Computed values

Calculations on hexagonal Sn2CGe (space group P63mc) (-1.2% biaxial strain in the (10-10) plane) with OFR2 yield a DOS near EF (about ±0.2 eV) of 0.179 states/eV per atom.

With r2SCAN, we obtain for rhombohedral Ba3WO6 (space group R-3) a me* of 1.02 m0.

When YCuSi (P63/mmc) is measured, the volume is 18.49 Å³/atom (diffraction). With HSE06, we obtain for orthorhombic YCuSi (space group Cmcm) a volume per atom of 18.7 Å³ per atom.

Measurements on HfO2 (phase not stated) find a thermal conductivity of 1.1 W/(m K) (298 K). Calculations on orthorhombic HfO2 (space group Pca21) with PET-OMat-S (machine-learned potential) yield a Tr(κL)/3 at room temperature of 8.178 W/(m K) and an orientation-averaged phonon thermal conductivity at room temperature for isotopically pure material of 8.200 W/(m K).

Calculations on Mg2Zn3CdSe2Te4 (space group C2) with HSE06 yield a calculated min. direct gap of 2.076 eV.

With SevenNet-l3i5+D3(BJ) (machine-learned potential), we obtain for orthorhombic CdBe3S3Se (space group Pmm2) a wavenumber of the lowest-lying optical phonon at the Brillouin zone centre (negative if imaginary) of 61.82 cm^-1.

Calculations on BaLu2O4 (space group Cmcm) with LDA (remark: doubtful: it includes the strain energy of another functional's geometry) yield a formation energy from the elements of -3.63 eV per atom.

Calculations on monoclinic Pb2CdSeS2 (space group C2/c) with r2SCAN (remark: doubtful) yield an average high-frequency dielectric constant of 12.37 and a n_avg (long-wavelength limit, mean over directions) of 3.517.

With DD-RSH-CAM, we obtain for 3R-CuAlO2 (+1.6% uniaxial strain along [11-20], other dimensions held) a calculated VBM–CBM gap of 4.37 eV.

Calculations on trigonal GaAlWO6 (space group P-31c) (on the lattice of InAlWO6) with r2SCAN yield a wavenumber of the lowest-lying optical phonon at the Brillouin zone centre (negative if imaginary) of -100.7 cm^-1, an average high-frequency dielectric constant of 4.920, a n_avg (long-wavelength limit, mean over directions) of 2.218 and an optical anisotropy Δn (ne − no) of -0.120.

With HSE06, we obtain for KRb3Tl4S4 (space group P3m1) a calculated VBM–CBM gap of 2.18 eV.

With SevenNet-0+D3(BJ) (machine-learned potential), we obtain for orthorhombic Al4GeHfO10 (space group Amm2) a formation energy from the elements of -2.91 eV per atom.

With PET-OMat-S (machine-learned potential), we obtain for tetragonal BaSn2Ge2 (space group I4/mmm) a wavenumber of the lowest-lying optical phonon at the Brillouin zone centre (negative if imaginary) of 57.27 cm^-1.

Calculations on orthorhombic TaMoCN (space group Pmm2) with HSE12 yield a calculated VBM–CBM gap of 0.00 eV.

Calculations on orthorhombic Ti2VMoN2 (space group Imm2) with HSE06 yield a formation energy from the elements of -0.99 eV per atom.

Calculations on tetragonal Au3AsTe4 (space group I-42m) (+2.25% biaxial strain in the (001) plane) with PBEsol (remark: without LO-TO splitting) yield a top zone-centre optical mode of 168 cm^-1.

Calculations on tetragonal LaCu2P2 (space group I4/mmm) with PBEsol yield a room-temperature resistivity of 30.4 micro-ohm cm.

With HSE06, we obtain for orthorhombic WSbO4 (space group Pnc2) (on the lattice of WBiO4) a DOS near EF (about ±0.4 eV) of 0.225 states/eV per atom.

With HSEsol, we obtain for cubic LiScPtSn (space group F-43m) (+3% biaxial strain in the (001) plane) a calculated VBM–CBM gap of 0.92 eV.

With rVV10, we obtain for W2SnS3Se3 (space group Cm) (+1.6% biaxial strain in the (001) plane) a strain energy of 3.068 meV/atom and an average in-plane stress (tensile positive) of 1.329 GPa.

In the lab, TiTe2 (P-3m1) shows a volume of 26.76 Å³/atom (diffraction). With rev-vdW-DF2, we obtain for 1T-TiTe2 (space group P-3m1) a volume per atom of 26.5 Å³ per atom.

With BEEF-vdW, we obtain for tetragonal NdInOSe2 (space group P4/nmm) a calculated VBM–CBM gap of 0.00 eV.

With HLE17, we obtain for PbAs2S4 (space group R-3m) a me* of 0.27 m0.

With LDA, we obtain for tetragonal HgPbSe2 (space group P-4m2) (+2% biaxial strain in the (110) plane) a strain energy of 1.121 meV/atom and an average in-plane stress (tensile positive) of 0.268 GPa.

Calculations on cubic Pt4Mg3In5 (space group P-43m) with PET-OMat-S (machine-learned potential) yield a wavenumber of the lowest-lying optical phonon at the Brillouin zone centre (negative if imaginary) of 61.62 cm^-1.

With SCAN0, we obtain for orthorhombic ordered Ga0.75Al0.25P (space group Pmm2) (on the lattice of Ga3AlAs4) a calculated min. direct gap of 2.849 eV.

With PBEsol, we obtain for tetragonal ScTi2InN (space group P4/mmm) (remark: doubtful: the cell and its end members may not have kept one structure) a mixing energy relative to Ti3InN and Sc3InN in the Pm-3m structure of 25.12 meV/atom.

With HSEsol, we obtain for orthorhombic Sr2IrPtIn4 (space group Amm2) (on the lattice of Sr2CoIrIn4) a DOS near EF (about ±0.2 eV) of 0.371 states/eV per atom.

With r2SCAN, we obtain for rhombohedral Ga3BP4 (space group R3m) (+2% uniaxial strain along [0001]) a wavenumber of the lowest-lying optical phonon at the Brillouin zone centre (negative if imaginary) of 74.64 cm^-1.

With DD-r2SCANH, we obtain for KAg2VO4 (space group I-42m) (at 2.5 GPa) a calculated min. direct gap of 3.096 eV.

Experiment gives SnS2 (berndtite-4H, P63mc) at ambient pressure a = 3.65, c = 11.8 Å. Experiment gives SnS2 (hexagonal, P-3m1) at ambient pressure a density of 4.5 g/cm³. With r2SCAN+D3(BJ), we obtain for 4H-SnS2 (space group P63mc) (at 2 GPa) a lattice constant a of 3.632 angstrom, a c of 11.41 angstrom, a density of 4.659 g/cm³, an average distance from each atom to its closest neighbor of 2.556 angstrom, a shortest S–X distance (X in the first shell) of 2.555 angstrom and a maximum distance from S to its first-shell neighbors of 2.557 angstrom.

Calculations on triclinic Ti2Sn2Te3SSe4 (space group P1) with r2SCAN yield an average bond length from Te to its 2 closest atoms of 2.689 angstrom.